Formula, Symmetry, System, Theory, Remark, Result, experimental value
zinc blende boron phosphide, -, "(111) in-plane biaxial strain of -3.6%, no out-of-plane cell relaxation", GW (G0W0 from PBE), -, calculated minimum direct band gap 3.737 eV, "BP (F-43m): smallest direct gap 4.25 eV (film, photo- and electroreflectance)"
orthorhombic AlPt4Ti, Cmmm, +3% biaxial strain parallel to (001), LAK, -, mean density of states in a window of roughly ±0.2 eV centred on EF 0.389 states/eV per atom, -
tetragonal CaHfNi2, P4/mmm, -, PET-OMat-S (machine-learned potential), without LO-TO splitting, ω_max(Γ) 191 cm⁻¹, -
rhombohedral ordered In0.5Al0.5P0.75As0.25, R3m, -, GFN1-xTB (tight binding), without LO-TO splitting, ω_max(Γ) 389 cm⁻¹, -